First-principles data

Formula; Symmetry; System; Method; Remark; Result; lab value
1T-HfSe2; P-3m1; strained +4.5% in shear between [1-100] and [0001]; optB86b-vdW; -; computed energy gap 0.30 eV; unstrained HfSe2 (P-3m1): band gap 1.1 eV
alpha′-InAg3; -; -0.5% strain applied along the [111] axis; LAK; doubtful: the k-mesh, or the interpolation on it, may be too coarse; "strain energy 0.019 meV/atom; uniaxial stress (+ tensile, − compressive) -0.134 GPa"; -
ordered Ag2SnSe0.5S1.5Te; P1; -; r2SCAN; -; volume 27.9 Å3/atom; -
GaNiTi4C2; P-6m2; -; PBEsol; -; "c33 271.5 GPa; c44 85.24 GPa; Poisson's ratio (Voigt–Reuss–Hill average) 0.265; polycrystalline longitudinal sound velocity 7.158 km s⁻¹; shear sound speed (polycrystalline) 4.045 km s⁻¹; Debye temperature derived from elastic moduli 575.4 K"; -
MoTaS3Te; P3m1; biaxially strained by +2% in the (0001) plane; OFR2; -; "near-Fermi-level density of states (DOS, window half-width ≈ 0.2 eV) 0.320 states/eV per atom; spin polarisation in the vicinity of the Fermi level -4.93 %; largest local spin magnetic moment μ_spin 0.379 μB"; -
Ga2In2N3As; Pmm2; biaxially strained by +3.6% in the (010) plane; PBEsol; -; "near-Fermi-level density of states (DOS, window half-width ≈ 0.2 eV) 0.186 states/eV per atom; strain energy 25.04 meV/atom; direction-averaged in-plane stress σ_ip (positive for tension) 5.971 GPa"; -
Pb2SiGe3; P3m1; -; PET-OMat-S (machine-learned potential); -; min. optical phonon freq. at Γ (imag. as negative) 27.42 1/cm; -
GaLiC; F-43m; -; r2SCAN; -; volume 10.1 Å3/atom; -
HfTi3Mo2Pt2; I4mm; +2.4% biaxial strain in the (110) plane; HSE06; -; min. optical phonon freq. at Γ (imag. as negative) 60.70 1/cm; -
ordered Cs0.5K0.5SbO2; C2; -; OFR2; doubtful: it relaxed to a cell whose proportions differ from the given one's by over 8%; electron effective mass m* 0.89 m_0; -
Bi2STeSe; P2/m; -; MVS; -; electron effective mass m* 0.19 m_0; -
HfSnK2Te3Se; Pm; -; LDA; doubtful: it includes the strain energy of another functional's geometry; mixing energy relative to K2SnHfSe4 and K2SnHfTe4 in the P2/m structure 8.651 meV/atom; -
SrPdF6; Fm-3m; on the lattice of CaPdF6; HSE06; -; computed E_g^dir 4.773 eV; -
CuInSn; P63mc; -; PBEsol; -; "min. optical phonon freq. at Γ (imag. as negative) 50.97 1/cm; ρ_ab (phonon-limited, 300 K) 11.60 micro-ohm cm; 300 K lattice-scattering resistivity along c 13.08 micro-ohm cm; EPC constant λ 0.604; electronic mean free path at T = 300 K 8.101 nm"; -
ordered Mg0.25Cd0.25Zn0.5O; Cmmm; strained +0.75% in shear between [010] and [001]; SevenNet-0 (machine-learned potential); without LO-TO splitting; highest optical phonon frequency at Γ 528 1/cm; -
ordered Cd0.5Hg0.5Se; P4/mmm; -; mBEEF; -; near-Fermi-level density of states (DOS, window half-width ≈ 0.4 eV) 0.272 states/eV per atom; -
Si3C; P-3m1; ε = +3% along [11-20], all other strain components zero; CHGNet 0.3.0 (machine-learned potential); "doubtful: it relaxed to a cell whose proportions differ from the given one's by over 8%; without LO-TO splitting"; highest optical phonon frequency at Γ 645 1/cm; -
La2PbSnO6; R-3; -; PBEsol; -; Debye temperature derived from elastic moduli 314.0 K; -
AgCuAl2; I-4m2; -; r2SCAN; -; "min. optical phonon freq. at Γ (imag. as negative) 117.6 1/cm; ρ_ab (phonon-limited, 300 K) 8.248 micro-ohm cm; 300 K lattice-scattering resistivity along c 10.23 micro-ohm cm; EPC constant λ 0.442; electronic mean free path at T = 300 K 10.39 nm"; -
AlPdTi; P63/mmc; biaxially strained by +1% in the (0001) plane; EAM (force field); -; volume 17.2 Å3/atom; -
In3Rh2; P-3m1; -1.6% strain applied along the [0001] axis; PBEsol+DMFT; -; "largest persistent d-electron local moment in the paramagnet 0.069 μB; max. d-shell μ_inst 1.130 μB; QP mass enhancement 1.080"; -
NiIrMo2; P4/mmm; -; LDA; -; "near-Fermi-level density of states (DOS, window half-width ≈ 0.2 eV) 0.711 states/eV per atom; average v_F 4.261 10⁵ m/s"; -
CsB2NbO6; R-3m; -; r2SCAN+D3(BJ)-ATM; -; volume 14.1 Å3/atom; CsB2NbO6 (Pmn21): volume 14.58 Å³/atom (diffraction)
ZnO; P63mc; biaxially strained by -0.5% in the (11-20) plane; r2SCAN0; -; computed energy gap 3.48 eV; unstrained ZnO (hexagonal, P63mc): band gap 3.3 eV
In2YCsBr3Cl3; P1; -; HISS; -; computed energy gap 4.40 eV; -
Ag2CuGd3O6; C2/m; -; MACE-MPA-0 (machine-learned potential); -; bulk modulus 106 GPa; -
CuTi2B2; Cmmm; -; TM; -; near-Fermi-level density of states (DOS, window half-width ≈ 0.2 eV) 0.400 states/eV per atom; -
In2Ge2O7; Fd-3m; -; HSE06; -; computed energy gap 3.09 eV; In2Ge2O7 (C2/m): band gap 4.43 eV
Co2Sc2Mg; Immm; at a pressure of 1.5 GPa; TM; -; volume 16.2 Å3/atom; -
PtBa3O4; I4/mmm; -; r2SCAN+rVV10; -; volume 17.9 Å3/atom; -
ZrGeO4; Cmmm; -; rigid-ion Morse (force field); -; "isotropic shear modulus μ (Hill approximation) 135.2 GPa; Young's modulus (Voigt–Reuss–Hill average) 348.5 GPa; Poisson's ratio (Voigt–Reuss–Hill average) 0.288; polycrystalline longitudinal sound velocity 8.932 km s⁻¹; shear sound speed (polycrystalline) 4.870 km s⁻¹; Debye temperature derived from elastic moduli 725.9 K"; -
Al3As2Sb; P3m1; +2% biaxial strain in the (0001) plane, other dimensions held; r2SCAN; -; "⟨d_NN⟩ 2.515 Å; shortest Sb–neighbor distance in the first coordination shell 2.629 Å; distance from Sb to its farthest first-shell neighbor 2.683 Å"; -